Calculated properties

formula, symmetry, case, measured, theory, remark, work function Φ [eV]
scheelite-type AgIO4 (001) surface, -, 11.7 Å thick, -, PBE, doubtful, 7.08
hexagonal close-packed zirconium (10-10) surface, -, 11.0 Å thick, Zr (P63/mmc): work function 4.09 eV, PBE, -, 3.78
TaSn2S5Se, Cm, "sheet, 1 layer", -, PBE, doubtful, 5.66
C6Ti5W (100) surface, C2/m, 19.2 Å thick, -, PBE, -, 3.91
niobium diselenide, P63/mmc, "nanosheet, 2-layer stack", NbSe2 (P63/mmc): work function 5.9 eV, PBE, -, 5.59
Hf2S2Se3Te3Zr2, -, nanosheet, -, HSE06, "doubtful: the step to a band edge, which was taken from another method's bands, may not hold here", 5.05
GePt2Si (010) surface, P21/m, 7.3 Å thick, -, r2SCAN+rVV10, -, 4.88
MoS4Ti, Pm, "nanosheet, 2-layer stack", -, LDA, -, 6.29